r²SCAN+rVV10 gives tetragonal Cd6Hg3Li2Se8SnTe4 [P-4, tetragonal] a mass density of 5.96 g/cm³, an E_compound − E_competing phases of 43 meV per atom and a cohesive energy per atom of 2.59 eV atom⁻¹.
r²SCAN predicts that monoclinic Ni3O20Ta7 [C2/m, monoclinic] (remark: the magnetic order is undecided) has a maximum atomic magnetic moment μ_max of 1.64 μ_B, a spontaneous magnetization of 0.00 T and a min(E_non-FM) − E_FM of -1 meV per magnetic atom.
r²SCAN gives monoclinic Hf24O64OsTi7 [Cm, monoclinic] a mass density of 9.21 g/cm³, an E_compound − E_competing phases of 46 meV per atom and a cohesive energy per atom of 7.48 eV atom⁻¹.
r²SCAN gives orthorhombic Mg26O25 [Pmmm, orthorhombic] a heat of formation of -2.79 eV atom⁻¹.
When CaMoO4 (I41/a) is measured, the volume is 12.98 Å³/atom (diffraction). r²SCAN+U predicts that scheelite-type CaMoO4 has a mean atomic volume of 13.0 Å³ per atom.
HSE gives tetragonal C8N8Ni2W [I4/mcm, tetragonal] a calculated energy gap of 2.53 eV.
r²SCAN+U gives triclinic Fe15GdLuO48Si15 [P1, triclinic] a mean atomic volume of 11.3 Å³ per atom.
r²SCAN predicts that NiTi2Te4 [P2/c] has a net magnetic moment μ of 0.02 μB per atom.
r²SCAN predicts that the tetragonal AlCo2GeTa2 (113) surface [P-4m2, tetragonal] has a surface energy σ of 2.42 J/m2.
RPBE predicts that tetragonal CsGe6Ni10 [P4/mmm, tetragonal] (remark: on (001)) has a zero-charge potential calculated with the RPBE functional of -1.67 V and an areal double-layer capacitance C_dl from DFT-RPBE of 12.5 μF/cm².
r²SCAN predicts that the (100) face of LBO (B3LiO5) [Pna21, orthorhombic] has a surface energy σ of 0.83 J/m2.
r²SCAN predicts that orthorhombic CaIr2Si2 [Pnma, orthorhombic] has a mean atomic volume of 18.2 Å³ per atom.
r²SCAN+rVV10 gives triclinic AlCCl4CuO [P-1, triclinic] a separation between the STH level and the top of the valence band of 2.11 eV and an energy gain upon hole self-trapping of 0.80 eV.
HSE gives tetragonal Al5As5Be2Te5Zn3 [P-4, tetragonal] a calculated energy gap of 2.41 eV.
r²SCAN+rVV10 predicts that the (100) surface of Be2TeSe [Pna21] has a surface energy σ of 0.57 J/m2.
r²SCAN gives monoclinic Ba2HfO12Sr2Zr3 [P21, monoclinic] a shear modulus of 81 GPa and an elastic modulus of 207 GPa.
r²SCAN predicts that a neutral O vacancy in CeSc2In9(BO3)12 [P3] has a change in net spin moment caused by a single vacancy of 0.00 μ_B.
r²SCAN+rVV10 predicts that cubic Ac2O7Pb2 [Fd-3m, cubic] has a bulk modulus K of 142 GPa.
HSEsol predicts that monoclinic BeN4Si2Zn [Pc, monoclinic] has a net magnetic moment μ of 0.00 μB per atom.
r²SCAN gives the orthorhombic BiPbRh (010) surface [Fmmm, orthorhombic] a work function of 3.92 eV.
r²SCAN+rVV10 predicts that KHf2Zr2N5 [R-3m] has a shear modulus of 108 GPa and an elastic modulus of 270 GPa.
r²SCAN predicts that a neutral In vacancy in Mg9In14GeS32 [R3m] has a change in net spin moment caused by a single vacancy of 0.44 μ_B.
optB86b-vdW predicts that triclinic AuF47Sb16 [P1, triclinic] (no spin) has a heat of formation of -2.32 eV atom⁻¹.
an optimally tuned hybrid (PBE-based) predicts that rhombohedral HfMg4N8Ti3 [R-3m, rhombohedral] has a tuned percentage of short-range HF exchange of 16.9 % and a mean-square spread of the Wannier orbital chosen for optimal tuning of 1.73 Å².